Calculated properties

At the SCAN level, a neutral S interstitial in HgZnS2 (space group Pm) (24-atom cell) shows a calculated largest spacing between adjacent energy levels near the Fermi level of 0.751 eV and a calculated E_LUMO − E_HOMO of 0.751 eV.

According to MN15, orthorhombic Mg₂BaS₃ (space group Immm) has a calculated largest spacing between adjacent energy levels near the Fermi level of 4.198 eV and a calculated E_LUMO − E_HOMO of 4.198 eV.

At the GW (G0W0@r2SCAN) level, Sb at the Bi position (site 2 of 2) in rhombohedral Bi₂PdSrO₆ (space group R3) (1 in 8) (remark: doubtful: the cells may differ in a second way, such as a distortion that only some of them made, so their differences needn't come from the stated change) shows a calculated largest spacing between adjacent energy levels near the Fermi level of 1.849 eV and a calculated E_LUMO − E_HOMO of 1.849 eV.

At the HLE16 level, ilmenite zinc metastannate shows a calculated largest spacing between adjacent energy levels near the Fermi level of 2.710 eV and a calculated E_LUMO − E_HOMO of 2.710 eV. When it is measured, the optical gap is 3.7 eV (at an unstated temperature, by optical absorption).

At the PBE0-1/3 level, Cd substituting for Hg (site 2 of 4) in Hg4BiS2Cl5 (space group P21) (1 in 8) shows a calculated largest spacing between adjacent energy levels near the Fermi level of 4.409 eV and a calculated E_LUMO − E_HOMO of 4.409 eV. Measurements on undoped Hg4BiS2Cl5 (P21) find a band gap of 2.52 eV (powder, diffuse reflectance).

According to r²SCAN, Ge substituting for In in a sheet of InSiTe3 (1 in 6) has a calculated largest spacing between adjacent energy levels near the Fermi level of 0.691 eV and a calculated E_LUMO − E_HOMO of 0.000 eV.

At the LC-ωPBE level, Cu substituting for Al in rhombohedral BiAlO3 (space group R3c) (1 in 8) (remark: doubtful) shows a calculated largest spacing between adjacent energy levels near the Fermi level of 6.607 eV.

According to r²SCAN, tetragonal RbCl₂F (space group P4/mmm) has a calculated largest spacing between adjacent energy levels near the Fermi level of 2.728 eV and a calculated E_LUMO − E_HOMO of 2.728 eV.

At the GW (G0W0@r2SCAN) level, Fe at the Ga position in hexagonal GaYO₃ (space group P6₃cm) (1 in 6) (remark: doubtful) shows a calculated largest spacing between adjacent energy levels near the Fermi level of 3.649 eV.

According to HSE06, trigonal ordered ZnS₀.₅Te₀.₅ (space group P3m1) has a calculated largest spacing between adjacent energy levels near the Fermi level of 1.291 eV and a calculated E_LUMO − E_HOMO of 1.291 eV. In experiments on ZnS0.5Te0.5 (alloy), the band gap is 2.36 eV.

According to HSE06, F substituting for O (5-fold site) in Sr2CrNbO6 (space group C2/m) (1 in 18) (remark: not the ground state) has a calculated largest spacing between adjacent energy levels near the Fermi level of 2.832 eV, a calculated E_LUMO − E_HOMO of 0.000 eV, a net spin magnetisation per cell of 8 μB and a maximum local spin moment of 2.492 μB. Measurements on undoped Sr2CrNbO6 (Fm-3m) find a band gap of 2.36 eV (diffuse reflectance).

According to HSE06, S substituting for O (6-fold site) in Ac2O3 (space group P-3m1) (1 in 27) has a calculated largest spacing between adjacent energy levels near the Fermi level of 4.801 eV and a calculated E_LUMO − E_HOMO of 4.801 eV.

At the DD-RSH-CAM level, a neutral Fr-on-Rb antisite in FrRb2Br3 (space group P-3m1) (24-atom cell) shows a calculated largest spacing between adjacent energy levels near the Fermi level of 7.332 eV and a calculated E_LUMO − E_HOMO of 7.332 eV.

At the PBE0 level, orthorhombic tantala (Ta₂O₅) (space group Pmmn) shows a calculated largest spacing between adjacent energy levels near the Fermi level of 4.436 eV and a calculated E_LUMO − E_HOMO of 4.436 eV. Experimentally, Ta2O5 (phase not stated) has a band gap of 4.0 eV.

At the LDA level, a neutral Se-on-Pb antisite defect (next to 3 S and 3 Te) in rhombohedral ordered PbS₀.₃₇₅Se₀.₁₂₅Te₀.₅ (space group R3̄m) (32-atom cell) shows a calculated largest spacing between adjacent energy levels near the Fermi level of 0.537 eV and a calculated E_LUMO − E_HOMO of 0.537 eV.

According to HISS, Nb substituting for Ag (5-fold site) in Ag6SiSO8 (space group I41/amd) (1 in 12) (remark: doubtful: the moment doesn't fit the electron count, so bands are partly filled on this k-mesh) has a calculated largest spacing between adjacent energy levels near the Fermi level of 0.580 eV, a calculated E_LUMO − E_HOMO of 0.000 eV, a net spin magnetisation per cell of 1 μB and a maximum local spin moment of 0.470 μB.